TaNbSe8 (P422); PET-MAD-S 1.6 (machine-learned potential); bulk modulus 44 GPa
NiCo2SiGe (P-6m2), +3% biaxial strain in the (0001) plane; DFT-PBE; lattice constant a 3.903 Å; lattice constant c 4.899 Å; density 7.123 g/cm³; mean distance to the nearest neighbour 2.362 Å; shortest distance from Ge to its first shell of neighbours 2.449 Å; longest distance from Ge to its first shell of neighbours 2.560 Å
SnS2, sheet, +1.5% biaxial strain in its plane; rSCAN; ionization energy 7.3 eV
Bi4CdSe8Zn (C2); DFT-PBE (remark: doubtful: it includes the strain energy of another functional's geometry); energy of formation -0.3 eV/atom
Ag5AsBr2 (R-3m), at 1 GPa; DFT-PBEsol; theoretical band gap 0.0 eV
In3PAs2 (Cmc21); DFT-PBEsol; lowest optical phonon at the zone centre (negative if imaginary) 41.46 cm⁻¹
MgNiO6Ti2 (R3), +2% biaxial strain in the (0001) plane; rigid-ion Morse (force field); energy relative to the unstrained cell 10.38 meV/atom; mean in-plane stress, positive in tension 7.724 GPa
GeSc2SeTe3 (Imm2); LAK; theoretical band gap 0.5 eV
NaPd2 (P6_3/mmc), -2.4% biaxial strain in the (0001) plane; DFT-PBE; volume 18 Å³/atom
CGe2Si4 (Cm); DFT-r2SCAN (remark: doubtful: it includes the strain energy of another functional's geometry); energy of formation 0.2 eV/atom
C2TaV (P3m1); PET-OMat-S (machine-learned potential); volume 13 Å³/atom
AsOSbZn (P4/nmm), at 6 GPa; DFT-r2SCAN; lattice constant a 3.831 Å; lattice constant c 8.707 Å; density 7.228 g/cm³; mean distance to the nearest neighbour 2.374 Å; shortest distance from O to its first shell of neighbours 2.248 Å; longest distance from O to its first shell of neighbours 2.248 Å
AgBrClLi (P4/mmm), +2.4% biaxial strain in the (100) plane; MACE-MPA-0 (machine-learned potential); energy relative to the unstrained cell 3.516 meV/atom; mean in-plane stress, positive in tension 1.052 GPa
HgMgSeTe (R3m), +4.5% shear strain between [11-20] and [0001]; CHGNet 0.3.0+D3(BJ) (machine-learned potential) (remark: doubtful: it relaxed to a cell whose proportions differ from the given one's by over 8%); energy relative to the unstrained cell -1.978 meV/atom; shear stress -0.134 GPa
PtPdNi2Si4 (Pm), +2.4% biaxial strain in the (010) plane, other dimensions held; DFT-PBEsol; density of states within about 0.2 eV of the Fermi level 0.290 states/eV per atom; mean in-plane stress, positive in tension 8.434 GPa
ordered Ta0.75Nb0.25C (Cmmm); SCAN; density of states within about 0.2 eV of the Fermi level 0.310 states/eV per atom
SrBaHfSnO6 (P4/mmm); DFT-PBEsol (remark: without LO-TO splitting); top optical phonon 788 cm-1
BiO6Sr2Ta (P2_1/c), on the lattice of Ca2BiTaO6; vdW-DF-C09; theoretical band gap 0.0 eV
HfSe2Te2Zr, ultrathin sheet; DFT-PBEsol; work function 4.9 eV
δ-niobium mononitride; DFT-PBE; elastic constant C44 83.37 GPa; Poisson's ratio (Hill average) 0.310; longitudinal speed of sound in a polycrystal 7.700 km/s; transverse speed of sound in a polycrystal 4.040 km/s; elastic Debye temperature 608.4 K; vs experiment: C44 = 117 GPa (295 K, neutron scattering), Poisson's ratio = 0.26 (sound velocity), Debye temperature = 363 K (calorimetric, heat capacity); NbN (hexagonal epsilon-NbN, P63/mmc): longitudinal speed of sound = 8.77 km/s (ceramic, 300 K, ultrasonic interferometry), transverse speed of sound = 4.91 km/s (ceramic, 300 K, ultrasonic interferometry)
CHfSiTi (R3m), +1.5% biaxial strain in the (0001) plane; DFT-r2SCAN; lattice constant a 3.231 Å; lattice constant c 19.29 Å; density 7.614 g/cm³; mean distance to the nearest neighbour 2.328 Å; shortest distance from Ti to its first shell of neighbours 2.185 Å; longest distance from Ti to its first shell of neighbours 2.185 Å
K10N3Cl (P-6m2); revPBE+D3(BJ); density of states within about 0.4 eV of the Fermi level 0.503 states/eV per atom
AlN3ScY (C2/c); DFT-PBEsol; hole mass (harmonic mean over directions) 0.376 m_e; energy relative to the Imm2 order 7.126 meV/atom
ordered Zr0.5Ti0.5Si (Pmmm), at 8 GPa; DFT-PBEsol; volume 15 Å³/atom